First-principles data

Q: What does r2SCAN give for monoclinic CuV2Te4 (space group Pm, #6)?
A: The net magnetic moment μ is 0.52 μB/atom.

Q: What does r2SCAN give for tetragonal Co4Ni4Rh (space group I4/mmm, #139)?
A: The net magnetic moment μ is 1.26 μB/atom.

Q: What does r2SCAN give for LaCo2Sn2 (space group P4/nmm)?
A: The net magnetic moment μ is 0.00 μB/atom.

Q: What does r2SCAN+U+rVV10 give for triclinic CsTiSn2Cl8 (space group P-1, #2)?
A: The net magnetic moment μ is 0.08 μB/atom.

Task: estimate the r2SCAN result for RuSbO4 (space group P21/c).
Answer: net magnetic moment μ 0.00 μB/atom

Task: estimate the r2SCAN+U result for cubic Be3Mn4Si3O12Te (space group P-43n, #218).
Answer: net magnetic moment μ 0.00 μB/atom

Task: estimate the r2SCAN+U result for tavorite-type Fe(SO4)(OH).
Answer: net magnetic moment μ 0.00 μB/atom

Task: estimate the r2SCAN result for tetragonal NiPtAu2 (space group P4mm, #99).
Answer: net magnetic moment μ 0.00 μB/atom

Task: estimate the r2SCAN result for Ni3Rh7 (space group C2/m).
Answer: net magnetic moment μ 0.64 μB/atom

Task: estimate the r2SCAN result for β-AgCuPO4.
Answer: net magnetic moment μ 0.00 μB/atom

Task: estimate the r2SCAN result for monoclinic Li3LaPu2S6 (space group C2/m, #12).
Answer: net magnetic moment μ 0.00 μB/atom

Task: estimate the r2SCAN result for monoclinic Y8Pd2Ag (space group C2/m, #12).
Answer: net magnetic moment μ 0.05 μB/atom

Task: estimate the r2SCAN result for tetragonal NiRh2Ir9 (space group P4/mmm, #123).
Answer: net magnetic moment μ 0.17 μB/atom

Q: What does r2SCAN give for rhombohedral CeNpPSe (space group R3m, #160)?
A: The net magnetic moment μ is 0.00 μB/atom.

Q: What does r2SCAN+U give for monoclinic Ca5CoO6 (space group C2/m, #12)?
A: The net magnetic moment μ is 0.25 μB/atom.

Task: estimate the r2SCAN result for FeAu3 (space group P4/mmm).
Answer: net magnetic moment μ 0.00 μB/atom
Experimentally, FeAu3 (alloy, Fm-3m) has a saturation moment per atom of 0.725 μB.